Simulation summary

Formula & Space group & Case & Theory & Remark & Result & lab value \\
\hline
SrMgTi2O6 & P4mm & - & DFT (r2SCAN) & doubtful & hole mass (harmonic mean over directions) 1.570 m_e & - \\
BiAsSe2Te & - & nanosheet, biaxial in-plane strain ε = +2% & DFT-PBE & - & energy relative to the unstrained cell 5.517 meV/atom; mean in-plane stress, positive in tension 1.585 N/m & - \\
CoPtNi2Al4 & I4/mmm & (001) in-plane biaxial strain of -1.5%, no out-of-plane cell relaxation & DFT-PBEsol & - & density of states within about 0.2 eV of the Fermi level 0.531 states/eV per atom; spin polarisation near the Fermi level -21.86 %; largest spin moment on one atom 0.656 μB & - \\
rock salt PbSe & Fm-3m & - & DFT-PBE & - & volume 30.0 Å³ per atom & volume = 28.45 Å³/atom (120 K, diffraction) \\
GeSb2Te4 & - & nanosheet, biaxial in-plane strain ε = +1.5% & MS2 & doubtful & ionization potential 4.71 eV & - \\
Au2Ag3Pd3In2 & Pm & ordering with Pm symmetry, 42% of pairs unlike & PET-OMAD-S (machine-learned potential) & - & energy relative to the Pm order with 67% unlike pairs -36.94 meV/atom & - \\
Rh3Ag3Sb2 & P4mm & - & DFT-PBE & - & density of states within about 0.2 eV of the Fermi level 0.571 states/eV per atom & - \\
CaHgOS & P63mc & +1.6% biaxial strain in the (0001) plane & DFT-PBEsol & - & computed band gap 0.77 eV & - \\
VPtSi & F-43m & same cell size and shape as VCoSi & DFT-PBEsol & - & mean distance to the nearest neighbour 2.327 Å; mean distance from the Pt site to its 8 nearest neighbours 2.327 Å & - \\
1T-SnSSe & - & biaxially strained by +0.8% in the (0001) plane & PBE+D3(BJ) & - & strain normal to the (0001) plane -0.822 % & - \\
CsRbLi4I6 & C2/m & - & r²SCAN+rVV10 & - & computed band gap 4.16 eV & - \\
BN & P-6m2 & biaxially strained by +2% in the (0001) plane & optB88-vdW & - & volume 9.2 Å³ per atom & unstrained BN (F-43m): volume = 5.91 Å³/atom (diffraction) \\
NiCu2 & Fm-3m & - & PET-OMat-S (machine-learned potential) & - & shear modulus (Hill average) 20.55 GPa; Young's modulus (Hill average) 58.27 GPa; elastic constant C11 138.0 GPa; elastic constant C12 108.6 GPa; elastic constant C44 25.73 GPa; Poisson's ratio (Hill average) 0.418 & - \\
NbTi3Si2Ge2 & Pmmm & P = 7.5 GPa & DFT-PBEsol & - & density of states within about 0.2 eV of the Fermi level 0.584 states/eV per atom & - \\
B2 RuSi & - & [001]–[110] shear strain: +3.6% & DFT-PBEsol & - & mean distance to the nearest neighbour 2.478 Å; shortest distance from Si to its first shell of neighbours 2.478 Å; longest distance from Si to its first shell of neighbours 2.563 Å & - \\
InOBr & Pmmn & +4.5% uniaxial deformation along [010] & GW (G₀W₀@PBE) & - & computed band gap 3.39 eV & - \\
cubic CsPbBr3 & - & -2.4% uniaxial deformation along [111] & DFT-PBEsol & - & lattice constant a 5.871 Å; density 4.760 g/cm³; mean distance to the nearest neighbour 3.170 Å; shortest distance from Pb to its first shell of neighbours 2.936 Å; longest distance from Pb to its first shell of neighbours 2.936 Å; mean transverse strain 0.995 % & unstrained CsPbBr3 (orthorhombic, Pnma): density = 4.86 g/cm³; unstrained CsPbBr3 (perovskite, Pm-3m): a = 5.874 Å (high-temperature form) \\
ordered TiGe0.25Si1.75 & C2 & +2% uniaxial deformation along [001] & PET-OMat-S (machine-learned potential) & - & energy relative to the unstrained cell 4.615 meV/atom; uniaxial stress, positive in tension 4.999 GPa & - \\
MgCd2Zn2S5 & R3m & P = 2 GPa & DFT-PBE & - & change in volume -3.159 % & - \\
bulk Janus 3R-MoSSe & - & +1% uniaxial deformation along [11-20] & GFN1-xTB (tight binding) & - & volume 18.8 Å³ per atom & - \\
Na2Li2TeSe3 & P3m1 & P = 0.5 GPa & DFT-PBE & - & volume 24.0 Å³ per atom & - \\
ordered GeS0.5Se0.5 & - & nanosheet & DFT-PBEsol & without LO-TO splitting & top optical phonon 318 cm⁻¹ & - \\
HfZrS4 & I-4m2 & - & rev-vdW-DF2 & - & lowest optical phonon at the zone centre (negative if imaginary) 44.41 cm⁻¹ & - \\
TiTaO4 & P-4m2 & P = 4 GPa & DFT-PBEsol & - & net moment 0.15 μB per atom & - \\
SrTiO3 & R3m & - & LAK & doubtful & mean electron mass 0.65 electron masses & SrTiO3 (Pm-3m): electron mass = 1.8 mₑ (roughly, a density-of-states mass, at light doping, below 9 K, from the electronic specific heat, on Nb-doped single crystals) \\
Ge3C2 & Imm2 & same cell size and shape as Si3C2 & DFT (LDA) & - & density of states within about 0.2 eV of the Fermi level 0.121 states/eV per atom & - \\
epsilon-Fe3N & - & - & DFT-PBE & - & density of states within about 0.2 eV of the Fermi level 0.771 states/eV per atom; spin polarisation near the Fermi level -47.72 %; largest spin moment on one atom 2.101 μB & ordered moment = 2.2 μB (powder, for Fe, 4.2 K, time-of-flight neutron diffraction) \\
TlAlSSe & R3m & biaxially strained by +0.75% in the (0001) plane & DFT-PBEsol & - & lowest optical phonon at the zone centre (negative if imaginary) 44.93 cm⁻¹ & - \\
WGa2B2 & Imm2 & - & DFT (r2SCAN) & doubtful & density of states within about 0.2 eV of the Fermi level 0.060 states/eV per atom & - \\
Ti & P6/mmm & - & DFT (LDA) & - & volume 15.9 Å³ per atom & Ti (P63/mmc): volume = 17.64 Å³/atom (diffraction) \\
Hg2STe & P-4m2 & +0.5% biaxial strain in the (001) plane & DFT (r2SCAN) & - & volume 30.7 Å³ per atom & - \\
In4TeSe2S & P3m1 & - & DFT (LDA) & doubtful: the gap is so narrow that the bands may be crossed or inverted & computed smallest direct gap 0.073 eV & - \\